Simulation summary

SevenNet-l3i5 (machine-learned potential) gives Cr₅Te₅S₃ (No. 8) a volume of 22.8 Å³/atom.
PET-OMat-S+D3(BJ) (machine-learned potential) gives CdZn2Te2Se (P3m1) a volume of 28.3 Å³/atom.
MACE-MPA-0 (machine-learned potential) gives PbGe2Si3C6 (P31m) a volume of 12.6 Å³/atom.
PET-MAD-S 1.6 (machine-learned potential) gives ordered Sc₀.₇₅Al₀.₂₅N (No. 221) a volume of 10.7 Å³/atom.
PBE+D3(BJ) predicts that Pt₃SSe₅ (No. 8) has a volume of 19.4 Å³/atom.
PBEsol predicts that ordered Hf₀.₅Ti₀.₅GeSi (No. 22) has a volume of 15.6 Å³/atom.
PBEsol gives ordered Al₀.₃₇₅In₀.₁₂₅Ga₀.₅As (No. 160) a volume of 23.4 Å³/atom.
CHGNet 0.3.0+D3(BJ) (machine-learned potential) predicts that CdI2-type MgI₂ (No. 164) has a volume of 33.1 Å³/atom. In the lab, MgI2 (P-3m1) shows a volume of 34.18 Å³/atom (150 K, diffraction).
PBEsol gives Ni2Ge (P63/mmc) a volume of 11.4 Å³/atom.
WC gives ordered CdS₀.₇₅Te₀.₂₅ (No. 25) a volume of 27.0 Å³/atom.
rigid-ion Morse (force field) gives Mn₂CoO₃ (No. 71) a volume of 10.5 Å³/atom.
PBE gives ordered NiGe₀.₅Si₀.₅ (No. 26) a volume of 13.0 Å³/atom.
PET-OMat-S (machine-learned potential) gives Ga₅NP₃As (No. 44) a volume of 19.3 Å³/atom.
SevenNet-0+D3(BJ) (machine-learned potential) predicts that Hf₃S₅Se (No. 8) has a volume of 21.8 Å³/atom.
Stillinger-Weber (force field) gives ordered Hg₀.₅Cd₀.₅S₀.₅Te₀.₅ (No. 156) a volume of 29.1 Å³/atom.
MACE-MPA-0 (machine-learned potential) predicts that ordered Mg₀.₅Hg₀.₅Se (No. 156) has a volume of 29.1 Å³/atom.
PET-MAD-S 1.6 (machine-learned potential) gives InSb (No. 59) (remark: doubtful) a volume of 28.1 Å³/atom. When InSb (F-43m) is measured, the volume is 33.85 Å³/atom (diffraction).
PET-MAD-S 1.6 (machine-learned potential) predicts that NaSbN₂ (No. 122) has a volume of 15.6 Å³/atom.
PBE gives Sr2TiSnO6 (Fm-3m) a volume of 13.1 Å³/atom.
PBE+D3(BJ) gives AgF₂ (No. 14) a volume of 15.3 Å³/atom. As measured, AgF2 (Pbca) has a volume of 13.80 Å³/atom (diffraction).
PBEsol+D3 gives Mg₆SiSnGe (No. 44) a volume of 22.4 Å³/atom.
PBEsol predicts that Li₂MnTa₃O₈ (No. 160) has a volume of 11.3 Å³/atom.
PET-OMat-S (machine-learned potential) predicts that wurtzite ZnS has a volume of 20.2 Å³/atom. Experiment gives it a volume of 19.81 Å³/atom (diffraction).
PET-OMat-S (machine-learned potential) predicts that ordered Ta₀.₅Nb₀.₅C (No. 5) has a volume of 12.3 Å³/atom.